First-principles data

Compound & Symmetry & System & Functional & Remark & Result & experiment \\
\hline
Zr$_{5}$C$_{2}$N$_{3}$ & R$\bar{3}$m, rhombohedral & - & MACE-MPA-0 (machine-learned potential) & - & lowest optical phonon at the zone centre (negative if imaginary) 99.28 cm⁻¹ & - \\
orthorhombic perovskite barium titanium oxide & - & - & SevenNet-l3i5 (machine-learned potential) & - & energy relative to the P4mm structure -3.20 meV/atom & - \\
copper antimony diselenide (CuSbSe$_{2}$) & P3m1, trigonal & - & AM05 & - & formation energy 0.09 eV/atom & CuSbSe2 (Pnma): formation enthalpy -98.49 kJ/mol (powder, 298 K, EMF) \\
TiMoN & P3m1, trigonal & - & SevenNet-l3i5 (machine-learned potential) & - & volume 12.0 Å³/atom & - \\
Ag$_{3}$Cu$_{2}$In & P$\bar{6}$m2, hexagonal & - & PET-OMat-S (machine-learned potential) & - & shear modulus (Hill average) 27.38 GPa; Young's modulus (Hill average) 74.21 GPa; elastic constant C11 114.0 GPa; elastic constant C12 72.77 GPa; elastic constant C13 64.49 GPa; elastic constant C33 140.2 GPa & - \\
Ag$_{2}$Al$_{3}$ & P$\bar{3}$m1, trigonal & - & GGA-PBE & - & density 5.404 g/cm³; mean distance to the nearest neighbour 2.615 Å; lattice constant a 4.393 Å; lattice constant c 5.455 Å; mean distance from the Al site to its first shell of neighbours 2.878 Å & - \\
TaW3S2Se6 & Pm & -1.5% uniaxial strain along [001] & GFN1-xTB (tight binding) & - & density of states within about 0.4 eV of the Fermi level 0.269 states/eV per atom; energy relative to the unstrained cell 1.150 meV/atom; uniaxial stress, positive in tension -1.471 GPa & - \\
rock salt thorium monosulphide & - & - & GGA-PBEsol & - & bulk modulus 132 GPa & bulk modulus 145 GPa (powder, isothermal, static compression) \\
anatase-type zirconium oxide & - & -3% isotropic strain within the (110) plane & PET-MAD-S 1.6+D3(BJ) (machine-learned potential) & - & volume 14.0 Å³/atom & unstrained ZrO2 (P21/c): volume 11.70 Å³/atom (diffraction) \\
YSc$_{3}$InN$_{5}$ & Cm, monoclinic & +1% isotropic strain within the (010) plane & PET-OMAD-S+D3(BJ) (machine-learned potential) & - & energy relative to the unstrained cell 2.912 meV/atom; mean in-plane stress, positive in tension 3.992 GPa & - \\
SnAs2S2Te2 & I-4m2 & - & GGA-PBE & - & volume 25.7 Å³/atom & - \\
ordered CdSe$_{0.25}$Te$_{0.75}$ & P1, triclinic & ordering with Cm symmetry, 42% of pairs unlike & HSE & - & computed band gap 1.36 eV & - \\
hexagonal Ni2In & P63/mmc & at 2 GPa & GGA-PBEsol & doubtful & density of states within about 0.2 eV of the Fermi level 0.647 states/eV per atom & - \\
FeBiAsS & P4/nmm, tetragonal & - & r²SCAN & - & magnetic moment 0.63 μB/atom & - \\
bcc Fe & Im-3m & - & GGA-PBE & - & elastic constant C12 154.7 GPa; elastic constant C44 104.8 GPa; largest spin moment on one atom 2.234 μB; Poisson's ratio (Hill average) 0.310; longitudinal speed of sound in a polycrystal 6.204 km/s; transverse speed of sound in a polycrystal 3.256 km/s & C12 135 GPa (α, single crystal, 298 K), C44 116 GPa (α (ferrite), single crystal), ordered moment 2.18 μB (for Fe, spin moment, 3d plus 4s, neutron diffraction), Poisson's ratio 0.286 (298 K, approximate), longitudinal speed of sound 5.96 km/s (bulk (plate) velocity), transverse speed of sound 3.22 km/s (soft iron) \\
NaAgCl$_{2}$ & R3m, rhombohedral & - & GGA-PBEsol & - & lowest optical phonon at the zone centre (negative if imaginary) 23.74 cm⁻¹; mean electronic relative permittivity 2.957; long-wavelength refractive index (mean over directions) 1.720 & - \\
LiZnF$_{3}$ & Cmcm, orthorhombic & at p = 16 GPa & PW91 & - & volume 9.1 Å³/atom & - \\
boron nitride (BN) & Fmm2, orthorhombic & uniaxial [010] strain of +2% & GFN1-xTB (tight binding) & - & computed band gap 3.82 eV & unstrained BN (hexagonal, P63/mmc): band gap 5.96 eV (quasi-direct) \\
Au$_{4}$Ag$_{5}$Sn$_{3}$ & P3m1, trigonal & - & PET-OMat-S (machine-learned potential) & - & volume 19.8 Å³/atom & - \\
WTaS$_{2}$Te$_{2}$ & P3m1, trigonal & - & GGA-PBE & doubtful: it includes the strain energy of another functional's geometry & formation energy -0.50 eV/atom & - \\
η-Cu2In & P63/mmc & - & PW91 & - & volume 15.5 Å³/atom & - \\
Ni$_{2}$Ti$_{2}$N$_{3}$F$_{3}$ & R3, rhombohedral & +2% isotropic strain within the (0001) plane & GGA-PBE & - & largest spin moment on one atom 1.368 μB; energy relative to the unstrained cell 8.420 meV/atom; mean in-plane stress, positive in tension 6.001 GPa & - \\
osbornite (titanium(III) nitride) & - & +1.5% isotropic strain within the (110) plane & GFN1-xTB (tight binding) & - & energy relative to the unstrained cell 5.771 meV/atom; mean in-plane stress, positive in tension 5.598 GPa & - \\
FeCo$_{2}$Ni & C2/m, monoclinic & uniaxial [010] strain of +1.5% & GGA-PBE & - & longest distance from Ni to its first shell of neighbours 2.533 Å; mean transverse strain -0.498 % & - \\
LaYSc2O6 & Cm & +0.75% uniaxial strain along [100] & LDA & - & hole mass (harmonic mean over directions) 1.715 m_e; energy relative to the unstrained cell 0.341 meV/atom; uniaxial stress, positive in tension 1.128 GPa & - \\
Ti$_{2}$CoCu & Pm, monoclinic & - & PET-OMat-S (machine-learned potential) & - & bulk modulus 141 GPa & - \\
PtSi5C5Sn & P3m1 & - & r²SCAN & - & density of states within about 0.4 eV of the Fermi level 0.106 states/eV per atom & - \\
Ba-122 (barium iron arsenide) & - & uniaxial [001] strain of +0.8% & GGA-PBEsol & - & mean transverse strain -0.252 % & - \\
PtNiSi$_{2}$ & Pmn2$_{1}$, orthorhombic & - & GGA-PBEsol & - & longest distance from Si to its first shell of neighbours 2.734 Å & - \\
FeTeSe & Pmn21 & +2% biaxial strain in the (001) plane & PET-OMat-S (machine-learned potential) & - & energy relative to the unstrained cell 11.33 meV/atom; mean in-plane stress, positive in tension 4.630 GPa & - \\
Mn$_{6}$WO$_{12}$ & R$\bar{3}$, rhombohedral & - & PBE+U & - & largest spin moment on one atom 3.990 μB & - \\
Be & P63/mmc & - & WC & - & lowest optical phonon at the zone centre (negative if imaginary) 470.8 cm⁻¹ & - \\